Q: What does r²SCAN give for the rutile HfO₂ (0 0 1) surface (11.2 Å film)?
A: The E_vac − E_CBM is 1.65 eV.
When HfO2 (phase not stated) is measured, the electron affinity is 2.5 eV.

Task: estimate the GGA-PBE result for Be₆P₂BiAs [Fmm2] (remark: doubtful: the cell and its end members may not have kept one structure).
Answer: E_mix (ref. Be₃PAs and Be₃PBi, both Pmm2) 5.809 meV atom⁻¹

Q: What does GGA-PBE give for the (100) surface of InAlO3 [C2/m] (18.9 Å film) (remark: doubtful: it includes the strain energy of another functional's geometry)?
A: The surface energy γ is 0.37 J m-2.

Task: estimate the r²SCAN result for the IrNiGeSi (0 1 0) surface [Pmc2₁] (11.8 Å film) (remark: doubtful: it includes the strain energy of another functional's geometry).
Answer: surface energy γ 2.59 J m-2

Q: What does PET-OMAD-S (machine-learned potential) give for a neutral Mo-on-Se antisite in NbMoS2Se2 [P-6m2] (24-atom cell, from the pure elements) (remark: doubtful: it includes the strain energy of another functional's geometry)?
A: The E_form is 3.74 eV.

Task: estimate the GGA-PBEsol result for the PtNiSi₂ (1 0 0) surface [Pmn2₁] (5.2 Å film).
Answer: surface energy γ 1.86 J m-2

Task: estimate the r²SCAN result for W₂Mo [Cmme] (remark: doubtful: it includes the strain energy of another functional's geometry).
Answer: formation enthalpy 0.01 eV atom⁻¹

Q: What does GGA-PBE give for the (010) surface of V3Mn [Cmmm] (8.5 Å film) (remark: doubtful)?
A: The average nearest-neighbor distance ⟨dNN⟩ is 2.449 Å, the separation of the film's two opposite outermost atomic planes is 6.337 Å and the smallest interatomic separation is 2.412 Å.

Task: estimate the MACE-MPA-0+D3(BJ) (machine-learned potential) result for Y₅Sc₃In₄N₁₂ [I4̄m2].
Answer: bulk modulus B0 177 GPa

Q: What does GGA-PBE give for the Mg₃Zn₂O₅ (1 0 0) surface [C2/m] (17.5 Å film)?
A: The work function φ is 5.16 eV.

Task: estimate the r²SCAN+rVV10 result for the HfTaB₂ (1 1 0) surface [P4/mmm] (7.0 Å film).
Answer: work function φ 5.13 eV

Task: estimate the PET-MAD-S 1.6 (machine-learned potential) result for Rb at the Sr position in Ba₃SrS₄ [Pm3̄m] (1 in 4).
Answer: energy of substitution 2.14 eV

Task: estimate the revPBE+D3(BJ) result for an isolated sheet of Sb₂Te₃ [R3̄m] (1 layer).
Answer: E_vac − E_CBM 4.00 eV

Task: estimate the r²SCAN result for an isolated sheet of Ge₄H (with Br for the outermost H).
Answer: E_vac − E_CBM 5.45 eV

Task: estimate the SCAN result for Cs₃HF₂ [Immm] (remark: doubtful).
Answer: electron effective mass 0.68 m_0

Task: estimate the LAK result for the (010) surface of PbSO3 [P21/m] (8.1 Å film) (remark: doubtful: it includes the strain energy of another functional's geometry).
Answer: surface energy γ 0.57 J m-2

Q: What does r²SCAN give for W at the Zr position in HfZrTi₂N₄ [Pmmm] (1 in 4)?
A: The density of electronic states g(E) within roughly 0.4 eV on either side of the Fermi level is 0.380 states/eV per atom.

Task: estimate the GGA-PBEsol result for LaCu₂ [P6/mmm].
Answer: average volume per atom 19.9 A^3/atom
In the lab, it shows a volume of 20.76 Å³/atom (diffraction).

Task: estimate the GGA-PBEsol result for Hf₂TiC₂O [I4/mmm].
Answer: calculated band gap Eg 0.00 eV

Task: estimate the GGA-PBEsol result for the hexagonal Gd₂O₃ (0001) surface (5.8 Å film).
Answer: E_vac − E_VBM 5.86 eV

Task: estimate the CHGNet 0.3.0 (machine-learned potential) result for the Cu3Au-type VPt₃ (1 1 1) surface (4.5 Å film).
Answer: surface energy γ 0.88 J m-2

Task: estimate the GGA-PBE result for the La₂SnS₅ (1 0 0) surface [Pbam] (7.9 Å film).
Answer: calculated lowest direct bandgap 0.952 eV

Task: estimate the r²SCAN result for the (110) surface of zinc-blende CuCl [F-43m] (7.5 Å film).
Answer: average nearest-neighbor distance ⟨dNN⟩ 2.221 Å, separation of the film's two opposite outermost atomic planes 6.271 Å and smallest interatomic separation 2.205 Å

Q: What does GGA-PBEsol give for HgLiTe [Pnma]?
A: The calculated band gap Eg is 0.00 eV.